Calculated properties

formula & symmetry & system & lab value & theory & remark & result \\
\hline
Mg6SSeTe4 & #156 & +1.12% shear strain between [0001] and [11-20] & - & r2SCAN & - & harmonic mean of the directional hole effective masses 0.611 mₑ; strain energy 0.148 meV/atom; shear stress τ 0.141 GPa \\
Ga4P3F3 & Cm & - & - & GLLB-SC & doubtful: the cells may differ in a second way, such as a distortion that only some of them made, so their differences needn't come from the stated change & harmonic mean of the directional hole effective masses 0.333 mₑ \\
Pb$_{3}$STe$_{2}$ & Immm & - & - & LDA & doubtful & harmonic mean of the directional hole effective masses 0.112 mₑ \\
Zn$_{5}$In$_{2}$S$_{8}$ & I$\bar{4}$m2 & uniaxial [110] strain of +0.8% & - & r2SCAN & - & harmonic mean of the directional hole effective masses 0.564 mₑ \\
CaLi$_{4}$P$_{2}$ & R$\bar{3}$m & - & - & PBEsol & - & harmonic mean of the directional hole effective masses 0.405 mₑ; median optical excitation energy 3.873 eV \\
CsNa$_{2}$P & R$\bar{3}$m & - & - & PBEsol & doubtful: the gap is so narrow that the bands may be inverted & harmonic mean of the directional hole effective masses 0.242 mₑ \\
C$_{4}$H$_{5}$N$_{3}$O$_{2}$ & P1 & uniaxial [010] strain of +1% & - & SOGGA & - & harmonic mean of the directional hole effective masses 1.688 mₑ \\
PbBi$_{2}$HfO$_{6}$ & R3 & - & - & r2SCAN & - & harmonic mean of the directional hole effective masses 0.944 mₑ \\
Pb$_{2}$ZrTiO$_{6}$ & Pmm2 & +1.5% biaxial strain in (001), no Poisson relaxation & - & PBEsol & doubtful & harmonic mean of the directional hole effective masses 0.556 mₑ \\
CsGeTaS$_{5}$ & P$\bar{1}$ & (001)-plane biaxial strain: +2.4% & - & PBEsol & doubtful & harmonic mean of the directional hole effective masses 1.268 mₑ \\
LiGa$_{3}$As$_{2}$Se$_{2}$ & P$\bar{4}$m2 & - & - & PBEsol & - & harmonic mean of the directional hole effective masses 0.208 mₑ; Hill shear modulus 25.75 GPa; VRH-averaged elastic modulus E 66.01 GPa; elastic stiffness c11 109.2 GPa; elastic stiffness c12 17.34 GPa \\
normal spinel Mg2SnO4 & Fd-3m & - & - & PBEsol & doubtful & harmonic mean of the directional hole effective masses 0.727 mₑ \\
Ge$_{6}$S$_{2}$SeTe$_{3}$ & C2/m & - & - & r2SCAN & doubtful: the gap is so narrow that the bands may be inverted & harmonic mean of the directional hole effective masses 0.027 mₑ \\
SrCa2PbTe4 & P2/m & - & - & TASK & - & harmonic mean of the directional hole effective masses 0.927 mₑ \\
C$_{14}$H$_{4}$Se$_{12}$ & P2$_{1}$ & - & - & rVV10 & - & harmonic mean of the directional hole effective masses 0.933 mₑ \\
K2NaLaF6 & I4/m & - & - & HSE06 & doubtful & harmonic mean of the directional hole effective masses 3.942 mₑ \\
Li$_{4}$Ba$_{2}$SrCaP$_{4}$ & C2/m & uniaxial [100] strain of -1.5% & - & PBEsol & - & harmonic mean of the directional hole effective masses 0.222 mₑ; strain energy 0.906 meV/atom; uniaxial tensile stress (negative in compression) -0.823 GPa \\
HgZn$_{2}$Te$_{3}$ & Imm2 & - & - & r2SCAN & - & harmonic mean of the directional hole effective masses 0.169 mₑ \\
LiLuNiSn & F$\bar{4}$3m & - & - & r2SCAN & - & harmonic mean of the directional hole effective masses 0.256 mₑ \\
BeZnSe$_{2}$ & Pmc2$_{1}$ & - & - & LMBJ & - & harmonic mean of the directional hole effective masses 0.557 mₑ \\
Pb2SeTe & Cm & - & - & r²SCAN-L & - & harmonic mean of the directional hole effective masses 0.226 mₑ; median optical excitation energy 2.688 eV \\
SrMgLa$_{2}$O$_{5}$ & Immm & - & - & PBEsol+D3 & - & harmonic mean of the directional hole effective masses 1.477 mₑ \\
alpha-BiFeO$_{3}$ & - & - & ordered moment 3.9 μB (for Fe, give or take 0.2, including the spin that spreads onto neighbouring oxygen, at 5 K, by inelastic neutron scattering, on a single crystal) & PBEsol & - & harmonic mean of the directional hole effective masses 2.932 mₑ; highest spin moment of any atom 3.521 Bohr magnetons \\
K$_{2}$NaAg$_{3}$C$_{6}$ & C2/m & - & - & PBEsol & - & harmonic mean of the directional hole effective masses 1.226 mₑ \\
Ca$_{4}$MgTe$_{4}$S & Immm & - & - & r2SCAN & - & harmonic mean of the directional hole effective masses 0.623 mₑ \\
BaAlCuS3 & Cmcm & - & - & PBEsol & doubtful & harmonic mean of the directional hole effective masses 0.826 mₑ \\
Bi$_{2}$TeO$_{6}$ & Aea2 & (001)-plane biaxial strain: -0.75% & - & PBEsol & doubtful & harmonic mean of the directional hole effective masses 2.776 mₑ \\
C$_{2}$H$_{4}$N$_{2}$Te$_{2}$ & P2$_{1}$/c & cell parameters taken from C$_{2}$H$_{4}$N$_{2}$Se$_{2}$ & - & r²SCAN+D3(BJ) & - & harmonic mean of the directional hole effective masses 0.793 mₑ \\
delafossite AgAlO$_{2}$ & R$\bar{3}$m & uniaxial [11$\bar{2}$0] strain of -1.5% & - & r2SCAN & doubtful & harmonic mean of the directional hole effective masses 1.099 mₑ \\
AgHF$_{2}$ & P6$_{3}$/mmc & (0001)-plane biaxial strain: +0.8% & - & HSE06 & doubtful & harmonic mean of the directional hole effective masses 4.909 mₑ \\
chrysene (C$_{18}$H$_{12}$) & - & 1 GPa & - & LDA & - & harmonic mean of the directional hole effective masses 1.786 mₑ \\
Cd2As2O7 & P-1 & - & - & PBEsol & - & harmonic mean of the directional hole effective masses 1.734 mₑ; Hill shear modulus 30.64 GPa; VRH-averaged elastic modulus E 82.75 GPa; median optical excitation energy 8.187 eV; isotropic Poisson ratio (VRH) 0.350 \\